rev-vdW-DF2 predicts that Sb2RuCoO6 in P4mm, No. 99 has a density of states within about 0.2 eV of the Fermi level of 0.604 states/eV per atom, a spin polarisation near the Fermi level of -39.46 % and a largest spin moment on one atom of 2.538 μB.

TPSS gives Pt2GaSb (platinum gallium antimonide) in Pmn2_1, No. 31 ((001) in-plane biaxial strain of +2.4%) a density of states within about 0.2 eV of the Fermi level of 0.267 states/eV per atom.

PBE+D3(BJ) predicts that AuGaSeTe in R3m has a density of states within about 0.2 eV of the Fermi level of 0.620 states/eV per atom and a mean Fermi velocity of 4.765 10⁵ m/s.

PW91+SOC gives Nb3RuN4 (niobium ruthenium nitride) in P3m1, No. 156 ((0001) in-plane biaxial strain of +1.5%) a density of states within about 0.2 eV of the Fermi level of 0.463 states/eV per atom.

WC gives NiCu7 intermetallic in Cmmm, No. 65 a density of states within about 0.2 eV of the Fermi level of 0.377 states/eV per atom.

r2SCAN+rVV10 gives Ti2PtPdSi4 (titanium platinum palladium silicide) in Pm, No. 6 a density of states within about 0.2 eV of the Fermi level of 0.381 states/eV per atom.

DFT (PBEsol) predicts that PtPd2Ni3Si3 in Pm (+2% biaxial strain in the (001) plane) has a density of states within about 0.2 eV of the Fermi level of 0.254 states/eV per atom.

DFT (PBEsol) gives NbWMo2 intermetallic in Pm, No. 6 ((001) in-plane biaxial strain of -2%) a density of states within about 0.2 eV of the Fermi level of 0.431 states/eV per atom, an energy relative to the unstrained cell of 17.11 meV/atom and a mean in-plane stress, positive in tension of -8.754 GPa.

AM05+SOC predicts that B2 TiPt (at 6 gigapascals) has a density of states within about 0.2 eV of the Fermi level of 1.335 states/eV per atom and a mean Fermi velocity of 3.878 10⁵ m/s.

DFT-LDA predicts that Ta2Se (tantalum selenide) in P4/nmm, No. 129 has a density of states within about 0.2 eV of the Fermi level of 0.537 states/eV per atom.

DFT (PBEsol) gives LuRuB in P-62m (-1% biaxial strain in the (0001) plane) (remark: doubtful) a density of states within about 0.2 eV of the Fermi level of 0.697 states/eV per atom and an energy relative to the unstrained cell of 2.193 meV/atom.

optB88-vdW gives TaWRu3Co3 intermetallic in P4mm, No. 99 a density of states within about 0.2 eV of the Fermi level of 0.877 states/eV per atom.

DFT (PBEsol) predicts that HoOs2Pb2 intermetallic in I4/mmm, No. 139 (constrained to the HoOs2Sn2 lattice) has a density of states within about 0.2 eV of the Fermi level of 1.444 states/eV per atom, a spin polarisation near the Fermi level of -50.39 % and a largest spin moment on one atom of 3.521 μB.

DFT (PBE) gives Nb2WCrN4 in Amm2 (+2% biaxial strain in the (001) plane, other dimensions held) a density of states within about 0.2 eV of the Fermi level of 0.374 states/eV per atom, a spin polarisation near the Fermi level of 70.58 % and a largest spin moment on one atom of 1.858 μB.

rSCAN predicts that NbRu2Ir intermetallic in Fm-3m, No. 225 (constrained to the NbRu2Al lattice) has a density of states within about 0.2 eV of the Fermi level of 1.818 states/eV per atom and a mean Fermi velocity of 2.556 10⁵ m/s.

DFT (PBE) gives LaAsP2 in C2/m (+1.5% biaxial strain in the (010) plane) a density of states within about 0.2 eV of the Fermi level of 0.441 states/eV per atom, an energy relative to the unstrained cell of 4.054 meV/atom and a mean in-plane stress, positive in tension of 1.923 GPa.

DFT (PBEsol) gives simple cubic Si a density of states within about 0.2 eV of the Fermi level of 0.425 states/eV per atom, a mean Fermi velocity of 13.32 10⁵ m/s, a shear modulus (Hill average) of 27.00 GPa, a Young's modulus (Hill average) of 74.84 GPa, an elastic constant C11 of 220.8 GPa and an elastic constant C12 of 54.04 GPa. As measured, Si (Fd-3m) has a shear modulus of 63.7 GPa (300 K, sqrt(C44(C11-C12)/2) from single-crystal constants) and a Young's modulus of 169 GPa (single crystal, bulk crystal).

DFT (PBEsol) gives LaTiAl4 in P6/mmm a density of states within about 0.2 eV of the Fermi level of 0.607 states/eV per atom.

rev-vdW-DF2 gives VWMoSi6 (vanadium tungsten molybdenum silicide) in Fmm2, No. 42 a density of states within about 0.2 eV of the Fermi level of 0.336 states/eV per atom.

DFT (PBE) gives L11 PtCu in R-3m, No. 166 (remark: doubtful) a density of states within about 0.2 eV of the Fermi level of 0.464 states/eV per atom.

DFT-LDA gives α-Co in P6_3/mmc, No. 194 a density of states within about 0.2 eV of the Fermi level of 1.039 states/eV per atom, a mean Fermi velocity of 3.177 10⁵ m/s, a spin polarisation near the Fermi level of -23.62 % and a largest spin moment on one atom of 1.443 μB. Measurements on it find an ordered moment of 1.71 μB (powder, for Co).

r2SCAN meta-GGA predicts that WAs2 (tungsten arsenide) in C2/m, No. 12 (constrained to the NbAs2 lattice) has a density of states within about 0.2 eV of the Fermi level of 0.430 states/eV per atom.

DFT (PBEsol) gives ordered NbAs0.5P0.5 in Imm2, No. 44 (remark: doubtful) a density of states within about 0.2 eV of the Fermi level of 0.172 states/eV per atom and a mean Fermi velocity of 3.136 10⁵ m/s.

SCAN gives TiTa2NbRu4 in Cmmm (at 16 GPa) a density of states within about 0.2 eV of the Fermi level of 0.790 states/eV per atom.